Computed values

| compound | symmetry | case | method | remark | V/N [A^3/atom] | experimental value |
|---|---|---|---|---|---|---|
| 1T-SnSe2 | P-3m1 | - | HSE06+D3(BJ) | - | 24.8 | volume 25.64 Å³/atom (diffraction) |
| NbYN2 | P6_3/mmc | - | PET-OMAD-S (machine-learned potential) | - | 11.9 | - |
| TiLi2N2 | P-3m1 | - | PBEsol+U | - | 8.8 | - |
| PtS | P42/mmc | - | PET-OMat-S (machine-learned potential) | - | 19.0 | volume 18.36 Å³/atom (diffraction) |
| Zn2ZrTi | Fm-3m | - | LDA | - | 15.7 | - |
| GaCsSe2 | C2/c | - | r2SCAN | - | 35.0 | - |
| BaSrLa2Ag8 | Immm | - | PET-MAD-S 1.6 (machine-learned potential) | - | 26.5 | - |
| InAl3Mg2O8 | Cm | - | optPBE-vdW | - | 9.6 | - |
| ZnMg3S3Te | Pm | - | HSE06 | - | 24.3 | - |
| TiNiCuAl | F-43m | +1% biaxial strain in the (001) plane | vdW-DF-C09 | - | 12.9 | - |
| InSc3YN5 | Imm2 | - | HSE06 | - | 12.2 | - |
| TaHf2C3 | I4/mmm | - | PBEsol | - | 11.7 | - |
| Au2Mn | Immm | - | HSE06 | - | 17.1 | - |
| PtMoNb6 | Pm-3 | - | PET-OMat-S (machine-learned potential) | - | 17.8 | - |
| RuAl2 | Fddd | -0.75% uniaxial strain along [010] | LAK | - | 13.9 | - |
| WZrS4 | P-6m2 | - | GFN1-xTB (tight binding) | doubtful: it relaxed to a cell whose proportions differ from the given one's by over 8% | 19.0 | - |